Calculated properties

PET-MAD-S 1.6+D3(BJ) (machine-learned potential) predicts that TlAlSSe [Pm, monoclinic] has a volume of 26.3 Å³ per atom.
hybrid DFT (HSE06) gives Na2TlPSe4 [I-42m, tetragonal] (at 2 GPa) (remark: without LO-TO splitting) a top optical phonon of 444 cm⁻¹.
hybrid DFT (HSE06) gives the lanthanum indium telluride LaInTe [P4/nmm, tetragonal] a volume of 30.9 Å³ per atom.
DFT (r2SCAN) gives SiTe2 [I-42d, tetragonal] an elastic constant C33 of 27.90 GPa, an elastic constant C44 of 19.98 GPa, a Poisson's ratio (Hill average) of 0.230, a longitudinal speed of sound in a polycrystal of 2.693 km/s, a transverse speed of sound in a polycrystal of 1.595 km/s and an elastic Debye temperature of 161.4 K.
DFT (PBEsol) predicts that ferroelectric LiNbO3 (-0.5% (0001) biaxial strain) has a volume of 10.4 Å³ per atom. As measured, unstrained LiNbO3 (R3c) has a volume of 10.62 Å³/atom (293 K, diffraction).
BEEF-vdW gives Pt2Te [P63/mmc] (+4.5% uniaxial strain along [1-100], other dimensions held) a density of states within about 0.2 eV of the Fermi level of 0.532 states/eV per atom.
DFT (LDA) gives the gallium tantalum oxide GaTaO4 [Cmmm, orthorhombic] a hole mass (harmonic mean over directions) of 1.695 m_e, a shear modulus (Hill average) of 105.5 GPa, a Young's modulus (Hill average) of 274.2 GPa, a Poisson's ratio (Hill average) of 0.300 and a longitudinal speed of sound in a polycrystal of 6.716 km/s.
MS-PBEl predicts that ordered Mg0.8Zn0.2Se [R3m, rhombohedral] (-1.5% strain applied along the [1-100] axis) has a theoretical smallest direct gap of 2.369 eV.
rSCAN gives ordered AuAlS0.5Se1.5 [C2, monoclinic] a volume of 23.5 Å³ per atom.
DFT (r2SCAN) predicts that ordered In0.25Ga0.75P0.25Sb0.5As0.25 [Pmm2, orthorhombic] (-2% strain applied along the [001] axis) has an energy relative to the unstrained cell of 2.232 meV/atom and a uniaxial stress, positive in tension of -1.324 GPa.
BLYP predicts that the zirconium niobium tungsten nitride Zr3Nb2WN6 [P3m1, trigonal] has a theoretical band gap of 0.00 eV.
hybrid DFT (HSE06) predicts that the scandium zirconium magnesium nitride ScZr2MgN [P4/mmm, tetragonal] (+0.8% (001) biaxial strain) has a theoretical band gap of 0.00 eV.